Calculated properties

At the SevenNet-0 (machine-learned potential) level, orthorhombic ordered Sn₀.₇₅Si₀.₂₅O₂ (space group No. 65) (+1% strain applied along the [001] axis) shows a V/N of 11.4 A^3/atom.
At the DFT (PBEsol) level, cubic Co₃O₄ (space group No. 227) ((111)-plane biaxial strain: -2.25%) (remark: not the ground state) shows a largest single-site spin moment (m_max) of 2.253 μ_B and an average in-plane stress (σxx + σyy)/2 (tensile > 0) of -8.149 GPa. Experiment gives Co3O4 (Fd-3m) an ordered moment of 3.26 μB (for Co²⁺ on the tetrahedral site, at 4.2 K, by neutron diffraction).